spinel Si<sub>3</sub>N<sub>4</sub>
functional: vdW-DF2
volume: 8.9 Å^3/atom
lab value: Si3N4 (P63/m): volume 10.42 Å³/atom (diffraction)

delta-TaN (space group Fm-3m, cubic)
functional: DFT (PBE)
remark: doubtful
Fermi velocity averaged over the Fermi surface: 9.996 10⁵ m/s

ordered Sn<sub>0.3</sub>Si<sub>0.7</sub> (space group R3m, rhombohedral), +2% uniaxial strain along [11-20]
functional: DFT (PBEsol)
computed E<sub>g</sub>: 0.00 eV

BaFe2P2 (space group I4/mmm)
functional: DFT (PBEsol)
length of lattice vector a: 3.788 Å
cell length c: 12.13 Å
density: 5.931 g/cm3
average distance from each atom to its closest neighbor: 2.412 Å
shortest center-to-vertex distance in the Fe coordination polyhedron: 2.189 Å
longest center-to-vertex distance in the Fe coordination polyhedron: 2.189 Å
lab value: a = 3.84, c = 12.442 Å

AlMn (space group Pm-3m, cubic)
functional: DFT (PBEsol)
remark: without LO-TO splitting
top zone-centre optical mode: 346 1/cm

beta-Sn<sub>3</sub>N<sub>4</sub>, -3% biaxial strain in the (0001) plane, other dimensions held
functional: SCAN
E<sub>strain</sub>: 27.88 meV per atom
average of the two in-plane principal stresses (tension taken as positive): -9.153 GPa

B2 PdIn
functional: DFT (PBE)
D(E) averaged from about 0.2 eV below to about 0.2 eV above E<sub>F</sub>: 0.387 states/eV per atom
Fermi velocity averaged over the Fermi surface: 9.595 10⁵ m/s

ordered Hf<sub>0.5</sub>Ti<sub>0.5</sub>N (space group Pmmn, orthorhombic)
functional: PBE+rVV10L
remark: doubtful: it includes the strain energy of another functional's geometry
ΔE<sub>f</sub>: -1.75 eV atom⁻¹